DFT results

According to hybrid DFT (HSE06), PdRa₂TeO₆ [Fm-3m] has a computed smallest direct gap of 1.77 eV and a density ρ of 8.84 g/cm^3.
According to r²SCAN+U, CuNi(BO3)F [Pna21] has a computed smallest direct gap of 0.92 eV.
At the r²SCAN+rVV10 level, Nd₃(OH)₉·4H₂O [Pm] (remark: 4f levels left out) shows a computed smallest direct gap of 4.50 eV.
According to hybrid DFT (HSE06), KCO₂F (potassium monofluorocarbonate) [P-42₁m] has a computed smallest direct gap of 7.89 eV.
According to hybrid DFT (HSE06), TlRbSe₂ [I4/mcm] has a computed smallest direct gap of 1.98 eV.
According to r²SCANh, M-type lutetium orthotantalate has a computed smallest direct gap of 5.67 eV, a density ρ of 9.86 g/cm^3 and an energy above the convex hull of competing phases of -61 meV/atom. Measurements on LuTaO4 (phase not stated) find a density of 9.75 g/cm³.
According to hybrid DFT (HSE06), BeNaAs [P4/nmm] has a computed smallest direct gap of 2.03 eV.
At the DFT (r2SCAN) level, HfMnF₆ [Fm-3m] shows a computed smallest direct gap of 4.35 eV.
According to DFT (r2SCAN), K₂Mg(CO₃)₂ (dipotassium magnesium dicarbonate) [Cm] has a computed smallest direct gap of 4.87 eV.
According to hybrid DFT (HSE06), In₂CaTe₄ [I422] has a computed smallest direct gap of 1.65 eV.
According to hybrid DFT (HSE06), TbNbO₄ (terbium orthoniobate) [C2/m] (remark: 4f levels left out) has a computed smallest direct gap of 3.24 eV.
At the r²SCAN+U level, spinel NbCoLiO₄ shows a computed smallest direct gap of 2.99 eV.
According to hybrid DFT (HSE06), Al(SeO₃)Br·6H₂O [R3] has a computed smallest direct gap of 6.15 eV.
At the hybrid DFT (HSE06) level, TlOCl (thallium(III) oxychloride) [Pmmn] shows a computed smallest direct gap of 2.00 eV.
According to r²SCANh, AlLi₃GeO₅ [Pna2₁] has a computed smallest direct gap of 5.93 eV, a density ρ of 3.25 g/cm^3 and an energy above the convex hull of competing phases of 0 meV/atom.
At the hybrid DFT (HSE06) level, Sb₂O₃ (antimony sesquioxide) [P2₁] shows a computed smallest direct gap of 3.91 eV. Measurements on Sb2O3 (Pccn) find a band gap of 3.32 eV (powder, UV-Vis diffuse reflectance).